First-principles data

Compound, Space group, System, Theory, Remark, Result, measured
BiMnSe₂Br, "R3̄m, No. 166", -, r2SCAN+rVV10, -, energy of formation -0.75 eV/atom, -
SrPdTl₂, "Cmcm, No. 63", -, PBE, -, energy of formation -0.43 eV/atom, -
KFeCl₄ (potassium tetrachloridoferrate(III)), "P2₁/c, No. 14", -, r2SCAN+U+rVV10, -, density 2.61 g/cm³, -
SiCl₂ (silicon(II) chloride), "C2/m, No. 12", -, r2SCAN+D4, -, density 1.80 g/cm³; energy above competing phases 146 meV/atom, -
CsRbO, "F4̄3m, No. 216", compare: mixture, RPBE, -, volume in RPBE 32.23 Å³ per atom; formation energy in RPBE -0.724 eV per atom, -
Ru2TaIn, Fm-3m, -, HSE06, -, theoretical band gap 0.41 eV, -
spinel Li₂MnCl₄, -, -, r2SCAN+rVV10, -, density 2.48 g/cm³; energy above competing phases 25 meV/atom; cohesive energy 3.61 eV/atom, -
In2ZrBr6, P4/mnc, -, PBE, -, theoretical band gap 2.30 eV, -
Cs₂NaFe₃O₆, "P2₁, No. 4", -, r2SCAN, -, energy of formation -1.76 eV/atom, -
LiYbF4, I41/a, -, r2SCAN, the magnetic order is undecided, largest atomic moment 0.97 μB; magnetisation 0.17 T; lead of parallel spins over the best other order 0.0 meV per magnetic atom, "ordered moment = 1.9 μB (for Yb, 0.05 K, neutron powder diffraction)"
Pt2HfAl, P63/mmc, -, r2SCAN, -, volume 16.9 Å³/atom, -
ZrTiN₂Cl₂, "P2₁/m, No. 11", non-spin-polarized, r2SCAN+rVV10, -, energy of formation -1.99 eV/atom, -